{"formula": "triclinic SnSi2CGe2", "sg": "P1, triclinic", "xc": "r2SCAN meta-GGA", "electronic density of states near the Fermi level (within about 0.4 eV) [states/eV per atom]": 0.124}
{"formula": "B2 TaW", "xc": "MACE-MPA-0 (machine-learned potential)", "formation enthalpy [eV/atom]": -0.11}
{"formula": "LaAlGe", "case": "(110) film, about 8 Å thick, with In for the outermost Al", "xc": "GGA-PBEsol", "average distance from each atom to its closest neighbor [angstrom]": 2.701, "distance between the outermost atomic planes [angstrom]": 6.335, "distance from a substituted site to the nearest host atom in the film [angstrom]": 2.681}
{"formula": "rhombohedral ScGeSbTe4", "sg": "R3m, rhombohedral", "case": "Ga dopant on a Ge site, 1 out of 4", "xc": "rev-vdW-DF2", "substitution energy [eV]": -0.36}
{"formula": "monoclinic palladium zinc phosphide (PdZnP4)", "sg": "Pc, monoclinic", "case": "Cu dopant on a Pd site, 1 out of 4", "xc": "PET-OMAD-S (machine-learned potential)", "substitution energy [eV]": 1.08}
{"formula": "MoSTe", "case": "two-dimensional (2D) nanosheet", "xc": "r2SCAN meta-GGA", "remark": "doubtful", "ionization energy [eV]": 5.58}
{"formula": "rhombohedral sodium bismuth fluoride", "sg": "R-3m, rhombohedral", "case": "(11-20) surface, film thickness 8.0 Å", "xc": "GGA-PBEsol", "theoretical bandgap energy [eV]": 4.32}
{"formula": "trigonal Nb2SSe3", "sg": "P3m1, trigonal", "case": "neutral missing Se atom (site 3 of 3), vs. pure elements, 24 atoms/cell", "xc": "rev-vdW-DF2", "remark": "doubtful: it includes the strain energy of another functional's geometry", "formation energy E_f [eV]": 2.24}
{"formula": "TaNb2N3", "sg": "Amm2", "case": "(010) surface, 5.9 Å film", "xc": "r2SCAN meta-GGA", "work function [eV]": 4.25}
{"formula": "D023 hafnium trialuminide", "xc": "r2SCAN meta-GGA", "unit cell dimension a [angstrom]": 3.973, "c [angstrom]": 17.06, "experimental value": "a = 3.99, c = 17.15 Å (X-ray diffraction)"}
{"formula": "cubic calcium tin selenide (CaSn3Se4)", "sg": "Pm-3m, cubic", "xc": "r2SCAN meta-GGA", "Hill-averaged shear modulus GH [GPa]": 30.23, "Hill-averaged Young's modulus [GPa]": 76.19, "elastic stiffness c11 [GPa]": 129.8, "elastic stiffness c12 [GPa]": 14.59, "elastic stiffness c44 [GPa]": 19.03}
{"formula": "monoclinic Ge2AsP", "sg": "Cm, monoclinic", "xc": "revPBE+D3(BJ)", "theoretical bandgap energy [eV]": 0.41}
{"formula": "alpha-quartz germanium dioxide", "case": "(0001) surface, film thickness 7.7 Å", "xc": "r2SCAN meta-GGA", "EA [eV]": 5.50}
{"formula": "disilicon dinitride oxide", "case": "(110) thin film, around 14 angstroms thick, outermost nitrogen swapped out for antimony", "xc": "revPBE+D3", "EA [eV]": 4.14}
{"formula": "monoclinic In4Se3S", "sg": "C2/m, monoclinic", "xc": "PBE+D3(BJ)", "average volume per atom [Å3/atom]": 28.5}
{"formula": "orthorhombic Al4PAs3", "sg": "Pmm2, orthorhombic", "case": "Te dopant on an As site (site 2 of 2), 1 out of 12", "xc": "PBE+D3(BJ)", "remark": "doubtful: it includes the strain energy of another functional's geometry", "substitution energy [eV]": 1.18}
{"formula": "orthorhombic CaMg2CdN2I2", "sg": "Cmm2, orthorhombic", "xc": "PET-OMat-S (machine-learned potential)", "formation enthalpy [eV/atom]": -0.65}
{"formula": "C11b tungsten disilicide", "case": "(110) surface, film thickness 9.1 Å", "xc": "PET-OMat-S (machine-learned potential)", "surface energy γ [J m⁻²]": 2.05}
{"formula": "Bi5Sb3S6Se6", "case": "sheet", "xc": "DFT-LDA", "remark": "doubtful", "EA [eV]": 4.97}
{"formula": "MoCoSi", "sg": "F-43m", "xc": "SevenNet-0 (machine-learned potential)", "Hill-averaged shear modulus GH [GPa]": 24.66, "Hill-averaged Young's modulus [GPa]": 70.79, "elastic stiffness c11 [GPa]": 243.2, "elastic stiffness c12 [GPa]": 153.6, "elastic stiffness c44 [GPa]": 16.14, "Hill-averaged Poisson ratio": 0.436}
{"formula": "rhombohedral SnZnSeTe", "sg": "R3m, rhombohedral", "case": "neutral missing Se atom, vs. pure elements, 28 atoms/cell", "xc": "PET-MAD-S 1.6 (machine-learned potential)", "remark": "doubtful: it includes the strain energy of another functional's geometry", "formation energy E_f [eV]": 2.42}
{"formula": "BaFe2Al9", "sg": "P6/mmm", "case": "Ni substituting for Fe, 1 in 4", "xc": "r2SCAN meta-GGA", "substitution energy [eV]": -1.35}
{"formula": "rhombohedral indium gallium oxide (InGaO3)", "sg": "R3c, rhombohedral", "xc": "revPBE", "remark": "doubtful: it includes the strain energy of another functional's geometry", "ΔH_mix relative to Ga2O3 (R-3c) and In2O3 (R-3c) [meV atom⁻¹]": 24.92}
{"formula": "monoclinic tungsten molybdenum silicide (WMoSi4)", "sg": "P2, monoclinic", "case": "Re dopant on a W site (site 2 of 2), 1 out of 6", "xc": "SCAN", "remark": "doubtful: it includes the strain energy of another functional's geometry", "substitution energy [eV]": 0.60}
{"formula": "rhombohedral indium gallium sulfide (InGaS2)", "sg": "R3m, rhombohedral", "case": "Sb dopant on a S site (next to 3 Ga), x_Sb = 12.5%", "xc": "PBE+D3(BJ)", "unit cell dimension a [angstrom]": 3.823, "c [angstrom]": 23.17, "doped-site bond distance d_avg, averaged over the 3 nearest neighbours [angstrom]": 2.598, "change in average atomic volume [%]": 3.402}
{"formula": "orthorhombic LiBiSeTe", "sg": "Pmn21, orthorhombic", "case": "(100) surface, film thickness 4.4 Å", "xc": "DFT-LDA", "remark": "doubtful: it includes the strain energy of another functional's geometry", "surface energy γ [J m⁻²]": 0.26}
{"formula": "PbFCl-type SrFBr", "xc": "HSE06@PBE", "theoretical widest DOS gap near the Fermi level EF [eV]": 6.343, "theoretical energy of the lowest unoccupied state relative to the highest occupied state [eV]": 6.343}
{"formula": "cubic Cd-Pr compound Cd3Pr", "sg": "Fm-3m, cubic", "xc": "MACE-MPA-0 (machine-learned potential)", "remark": "not the ground state", "longitudinal sound velocity vl (polycrystalline) [km s⁻¹]": 3.145, "transverse acoustic velocity vT in polycrystalline form [km s⁻¹]": 1.651, "elastic-constant Debye temperature TD [K]": 189.1}
{"formula": "trigonal Ge2Si", "sg": "P3m1, trigonal", "case": "neutral missing Si atom (site 2 of 2), 24 atoms per supercell", "xc": "GGA-PBEsol", "total spin moment per cell [μ_B]": 0.081, "maximum local spin moment [μ_B]": 0.010}
{"formula": "rock-salt cadmium oxide", "xc": "PBE+D3(BJ)", "longitudinal sound velocity vl (polycrystalline) [km s⁻¹]": 4.965, "transverse acoustic velocity vT in polycrystalline form [km s⁻¹]": 2.438, "elastic-constant Debye temperature TD [K]": 343.3, "experimental value": "Debye temperature = 415 K (cubic)"}
{"formula": "orthorhombic Li4GeS3O", "sg": "Cmc21, orthorhombic", "xc": "vdW-DF", "formation enthalpy [eV/atom]": -1.37}
{"formula": "orthorhombic titanium orthosilicate", "sg": "Cmmm, orthorhombic", "case": "(100) surface, film thickness 12.6 Å", "xc": "r2SCAN meta-GGA", "EA [eV]": 6.25}